{"formula": "Ruddlesden-Popper Sr2TiO4", "sg": "I4/mmm, no. 139", "xc": "rev-vdW-DF2", "remark": "without LO-TO splitting", "top optical phonon [cm⁻¹]": 550, "measured": "highest zone-centre phonon 578 cm⁻¹ (powder, Raman)"}
{"formula": "double perovskite Cs2NaFeCl6", "sg": "Fm-3m", "xc": "DFT-PBEsol", "energy of formation [eV per atom]": -1.54}
{"formula": "tolbachite (CuCl2)", "sg": "C2/m", "xc": "BLYP", "remark": "it relaxed far from the starting structure", "lattice constant a [Å]": 16.672, "lattice constant b [Å]": 3.352, "lattice constant c [Å]": 13.271, "cell angle β [degrees]": 129.93, "measured": "a = 6.904, b = 3.3, c = 6.824 Å (298 K, powder X-ray diffraction, on the paper's own axes)"}
{"formula": "L12 FePt3", "sg": "Pm-3m", "xc": "r²SCANh", "net moment [μB per atom]": 1.31, "measured": "FePt3 (disordered fcc, Fm-3m): saturation moment per atom 1 μB (disordered by cold working, low temperature)"}
{"formula": "zinc-blende CdTe", "case": "at the r2SCAN+rVV10 geometry", "xc": "r²SCAN+rVV10 with independent particles and r²SCAN+rVV10's gap", "electronic permittivity": 7.76, "measured": "electronic permittivity 7.3 (single crystal, 293 K, polished on cloth, infrared reflectivity)"}
{"formula": "orthorhombic TlTiO(PO4)", "sg": "Pna21, no. 33", "xc": "PBE+D3", "remark": "D3 may have made this false", "lattice constant a [Å]": 13.101, "lattice constant b [Å]": 6.590, "lattice constant c [Å]": 10.581, "measured": "a = 12.906, b = 6.468, c = 10.519 Å (293 K, diffraction, on the paper's own axes)"}
{"formula": "cubic DyAs", "sg": "Fm-3m, no. 225", "xc": "AM05", "lattice constant a [Å]": 5.732, "measured": "a = 5.78 Å (diffraction)"}
{"formula": "cotunnite (PbCl2)", "xc": "HSEsol", "volume [Å³ per atom]": 25.8, "measured": "volume 25.91 Å³/atom (diffraction)"}
{"formula": "scheelite-type BaMoO4", "sg": "I41/a", "xc": "B3LYP", "static permittivity": 9.7, "measured": "static permittivity 9.3 (ceramic, microwave frequency)"}
{"formula": "SmBiW2O9", "sg": "Pnma", "xc": "AM05", "lattice constant a [Å]": 32.628, "lattice constant b [Å]": 5.680, "lattice constant c [Å]": 3.969, "measured": "a = 32.38, b = 5.664, c = 3.996 Å (293 K, diffraction, on the paper's own axes)"}
{"formula": "rock-salt AgF", "xc": "MS2", "remark": "without LO-TO splitting", "top optical phonon [cm⁻¹]": 187, "measured": "zone-centre TO phonon 5.1 THz, or 170 cm⁻¹ (NaCl structure)"}
{"formula": "alpha-InCl", "xc": "B3LYP", "remark": "it relaxed far from the starting structure", "computed least direct gap [eV]": 3.68}
{"formula": "YAG (Y3Al5O12)", "sg": "Ia-3d", "xc": "PBE0", "remark": "the highest of several", "LO phonon at Γ [cm⁻¹]": 861}
{"formula": "rhombohedral CsIO3", "sg": "R3m, no. 160", "xc": "HSEsol", "energy of formation [eV per atom]": -0.94, "measured": "CsIO3 (phase not stated): formation enthalpy -525.9 kJ/mol (298 K)"}
{"formula": "L21 Co2MnGe", "xc": "PBE0", "remark": "in its own antiferromagnetic order", "net moment [μB per atom]": 0.00, "measured": "saturation moment per atom 1.25 μB (polycrystal, 4.2 K, magnetisation at 70 kOe)"}
{"formula": "cubic KB6", "sg": "Pm-3m, no. 221", "xc": "r²SCAN0", "lattice constant a [Å]": 4.199, "measured": "a = 4.232 Å (CaB6 type, 300 K, X-ray diffraction)"}